- chalcopyrite CdGeAs₂, beryllium incorporated on the cadmium sublattice (Be(Cd)), 1 of 8 replaced: HSE06 hybrid DFT calculated widest gap near the Fermi level 0.644 eV, calculated gap between filled and empty levels 0.644 eV; vs experiment: undoped CdGeAs2 (I-42d): band gap 0.53 eV
- GaAlAs₂ (space group P3m1), cadmium incorporated on the gallium sublattice (Cd(Ga)) (site 1 of 3), 1 of 12 replaced: HSE06 hybrid DFT (remark: doubtful) calculated widest gap near the Fermi level 1.398 eV, net spin moment of the cell 0.000 μB, largest spin moment on one atom 0.000 μB
- AgNCO (space group P2₁/m), hydrogen incorporated on the oxygen sublattice (H(O)), 1 of 8 replaced: HSE06+D3(BJ) calculated widest gap near the Fermi level 2.402 eV, calculated gap between filled and empty levels 0.000 eV
- Mo₄Se₃Te₅ (space group Pm): DFT-LDA calculated widest gap near the Fermi level 0.586 eV, calculated gap between filled and empty levels 0.586 eV
- MgTe (space group F4̄3m), tin incorporated on the tellurium sublattice (Sn(Te)), 1 of 27 replaced: B1WC (remark: doubtful: the run may have ended in a false, metastable or unconverged electronic or spin state) calculated widest gap near the Fermi level 1.013 eV; vs experiment: undoped MgTe (F-43m): band gap 3.5 eV (quoted in the Experimental column of Table 1)
- In₃Ga₄AlAs₈ (space group Amm2), neutral aluminum on the indium site (Al(In)) (site 1 of 3), 32-site supercell: evGW@r2SCAN calculated widest gap near the Fermi level 1.125 eV, calculated gap between filled and empty levels 1.125 eV
- half-Heusler TaCoSn: HSE06 hybrid DFT calculated widest gap near the Fermi level 1.530 eV, calculated gap between filled and empty levels 1.530 eV
- KTaO₃ (space group Pm3̄m), neutral hydrogen interstitial (Hᵢ), 40-site supercell: r2SCAN meta-GGA calculated widest gap near the Fermi level 2.622 eV, calculated gap between filled and empty levels 0.000 eV; vs experiment: KTaO3 (Pm-3m): band gap 3.6 eV (n-type)
- monazite-type SrSeO₄, lead incorporated on the strontium sublattice (Pb(Sr)), 1 of 4 replaced: LAK calculated widest gap near the Fermi level 5.032 eV, calculated gap between filled and empty levels 5.032 eV
- Cd3HgZn3S7 (space group R3m), neutral F interstitial, 42-atom cell: DFT-LDA calculated widest gap near the Fermi level 0.671 eV, calculated gap between filled and empty levels 0.000 eV
- Rb2KAg3Sb2 (space group R-3m): N12 calculated widest gap near the Fermi level 1.352 eV, calculated gap between filled and empty levels 1.352 eV
- monazite-type LaAsO₄ (space group P2₁/c): HSE06 hybrid DFT calculated widest gap near the Fermi level 6.408 eV, calculated gap between filled and empty levels 6.408 eV
- HfSnO₄ (space group Cmmm), neutral native oxygen interstitial (Oᵢ), 48-site supercell: HSEsol+SOC calculated widest gap near the Fermi level 4.216 eV, calculated gap between filled and empty levels 4.216 eV
- Zr₃TiO₈ (space group Fmm2), hafnium incorporated on the zirconium sublattice (Hf(Zr)) (4-fold site), 1 of 6 replaced: DD-PBE0 calculated widest gap near the Fermi level 5.044 eV, calculated gap between filled and empty levels 5.044 eV
- Cd₃Ga₂HfO₈ (space group P1): HSE06 hybrid DFT calculated widest gap near the Fermi level 2.697 eV, calculated gap between filled and empty levels 2.697 eV
- HgZn₇SeTe₇ (space group Pm), neutral selenium on the tellurium site (Se(Te)) (site 7 of 7), 32-site supercell: HSE06 hybrid DFT calculated widest gap near the Fermi level 1.283 eV, calculated gap between filled and empty levels 1.283 eV